hybrid DFT (HSE06) gives lithium metaborate in I-42d, no. 122 a calculated min. direct gap of 9.29 eV. Measurements on LiBO2 (P21/c) find an optical gap of 7.56 eV (vacuum-UV transmission cutoff).

hybrid DFT (HSE06) gives Ir4Sb9As3 in R3, no. 146 a calculated min. direct gap of 0.64 eV.

hybrid DFT (HSE06) gives GaCuGeSiAs2P2 in P1, no. 1 a calculated min. direct gap of 1.54 eV, a calculated energy gap including spin-orbit interaction of 1.32 eV, a crystallographic density Dx of 4.57 g cm⁻³ and a signed distance to the hull of all other phases (positive above) of 18 meV per atom.

HSEsol gives AlAuMgS3 in R3m, no. 160 a calculated min. direct gap of 1.68 eV and a crystallographic density Dx of 4.55 g cm⁻³.

hybrid DFT (HSE06) predicts that Li3Nb3MoRu4Ge4 in R3m (no spin) has a calculated min. direct gap of 0.66 eV and a crystallographic density Dx of 8.39 g cm⁻³.

hybrid DFT (HSE06) gives HfGeTe4 in Pmn21 a calculated min. direct gap of 0.93 eV.

hybrid DFT (HSE06) predicts that ZrOS in P213 has a calculated min. direct gap of 4.24 eV and a calculated energy gap including spin-orbit interaction of 3.49 eV.

hybrid DFT (HSE06) predicts that Ga8Sr4Ge15 in R3, no. 146 has a calculated min. direct gap of 0.76 eV.

hybrid DFT (HSE06) predicts that Be4GeTe5 in P3m1, no. 156 has a calculated min. direct gap of 1.98 eV.

DFT (r2SCAN) predicts that NbPaO5 in Pnma, no. 62 (no spin) has a calculated min. direct gap of 2.86 eV.

hybrid DFT (HSE06) gives Ge2TeSe in R-3m, no. 166 a calculated min. direct gap of 0.53 eV.

hybrid DFT (HSE06) predicts that Ga2CdLi2O5 in C222, no. 21 has a calculated min. direct gap of 3.30 eV, a crystallographic density Dx of 4.85 g cm⁻³ and a signed distance to the hull of all other phases (positive above) of 44 meV per atom.

hybrid DFT (HSE06) gives SnOs4Hf2Ge in R-3m, no. 166 a calculated min. direct gap of 0.45 eV and a calculated energy gap including spin-orbit interaction of 0.34 eV.

hybrid DFT (HSE06) predicts that TiMgN2 in Pnma, no. 62 has a calculated min. direct gap of 1.67 eV, a crystallographic density Dx of 3.66 g cm⁻³ and a signed distance to the hull of all other phases (positive above) of 42 meV per atom.

r²SCANh gives V4Ta2O9 in P-3c1, no. 165 a calculated min. direct gap of 2.02 eV, a calculated energy gap including spin-orbit interaction of 1.81 eV, a crystallographic density Dx of 7.17 g cm⁻³ and a signed distance to the hull of all other phases (positive above) of 29 meV per atom.

hybrid DFT (HSE06) gives HgZn2Se3 in Cc a calculated min. direct gap of 1.39 eV and a calculated energy gap including spin-orbit interaction of 1.26 eV.